[MACE-MPA-0 (machine-learned potential)] Ta₂WN₃ (tantalum tungsten nitride) in P-62m: bulk modulus B = 352 GPa
[PBEsol] rock-salt AgCl in Fm-3m: heat of formation = -0.42 eV/atom; vs experiment: formation enthalpy = -127 kJ/mol (298.15 K)
[PBE] NaInSe₂ (sodium indium selenide) in R-3m: calculated minimum vertical band gap = 1.115 eV
[PBEsol] Ga₂MgGeN₄ in I-4: bulk modulus B = 174 GPa
[PBEsol] CaMg₃S₄ (calcium magnesium sulfide) in Pm-3m: bulk modulus B = 73 GPa
[LDA] InAuCuSb in P3m1: density of states within about 0.2 eV of the Fermi energy = 0.313 states/eV per atom, Fermi velocity averaged over the Fermi surface = 9.963 10⁵ m/s
[LDA] SrSnTe₂ (strontium tin telluride) in P4/mmm (remark: doubtful: the cell and its end members may not have kept one structure): energy relative to the composition-weighted average of SnTe and SrTe in their Fm-3m forms = 43.87 meV per atom
[rev-vdW-DF2] rock-salt TiC, +1.2% equibiaxial strain in (001): volume per atom = 10.3 A^3/atom; vs experiment: unstrained TiC (Fm-3m): volume = 10.13 Å³/atom (diffraction)
[SevenNet-0 (machine-learned potential)] cubic ReO3 in Pm-3m, -1% biaxial strain in the (111) plane: energy difference ΔE with respect to the unstrained lattice = 2.668 meV per atom, average in-plane stress (tensile positive) = -3.145 GPa
[PBE] Ba₄SeO₃ in Pm-3m: average high-frequency dielectric constant = 4.687, polarization-averaged long-wavelength refractive index = 2.165, birefringence (n_e − n_o) = 0.000
[r2SCAN] intermetallic RuCuNb₂ in P4/mmm: elastic constant C13 = 188.1 GPa, elastic constant C33 = 226.1 GPa, elastic constant C44 = 65.32 GPa, unscreened plasma energy averaged over polarisation directions = 4.760 eV, basal-plane Drude plasma energy ħω_p = 5.375 eV, unscreened plasma frequency along c = 3.193 eV
[GFN1-xTB (tight binding)] ordered Si₀.₅Sn₀.₅ in P-6m2, +0.75% equibiaxial strain in (0001): volume per atom = 27.5 A^3/atom
[r2SCAN] ZnO (zinc oxide) in F-43m, under 6 GPa: CBM effective mass = 0.18 mₑ; vs experiment: ZnO (phase not stated) at ambient pressure: electron mass = 0.24 m_e (single crystal, bare mass, above LO phonon frequency, Faraday effect)
[PBEsol] B1 NaCl: calculated density = 2.200 g/cm3, mean NN distance = 2.804 Å, lattice constant a = 5.608 Å, average Cl-site bond length (6 nearest neighbors) = 2.804 Å; vs experiment: density = 2.17 g/cm³ (halite, 298 K), a = 5.64 Å
[r2SCAN] rock-salt TaC, under 16 GPa: calculated electronic band gap = 0.00 eV
[PBEsol] ordered Ga₀.₅Al₀.₅N in R-3m, under uniaxial strain of +0.8% in the [0001] direction: average transverse strain = -0.088 %
[r2SCAN] BP in P-6m2: volume per atom = 10.4 A^3/atom; vs experiment: BP (F-43m): volume = 11.77 Å³/atom (diffraction)
[PET-OMat-S (machine-learned potential)] NiRhAl2 in P4/mmm: heat of formation = -0.85 eV/atom
[r2SCAN] GeSi3 in P3m1, +1.6% biaxial strain in the (0001) plane, other dimensions held: calculated minimum vertical band gap = 0.769 eV
[PET-OMAD-S (machine-learned potential)] xenotime-type LuPO₄: volume per atom = 11.7 A^3/atom; vs experiment: volume = 11.44 Å³/atom (298 K, diffraction)
[PBEsol] rock-salt HfN in Fm-3m: lattice constant a = 4.502 Å, calculated density = 14.02 g/cm3, mean NN distance = 2.251 Å; vs experiment: a = 4.5 Å (NaCl type), density = 13.84 g/cm³ (fcc, theoretical density)
[PET-MAD-S 1.6 (machine-learned potential)] K₂MgCl₄ (potassium magnesium chloride) in I4/mmm: volume per atom = 27.2 A^3/atom
[PBE0] YSc₂AlN₄ (yttrium scandium aluminum nitride) in Cmmm: calculated electronic band gap = 1.96 eV
[r2SCAN] Ta₂NbN₃ (tantalum niobium nitride) in R32, +1.2% equibiaxial strain in (0001): perpendicular strain ε_⊥ along the (0001) normal = -0.400 %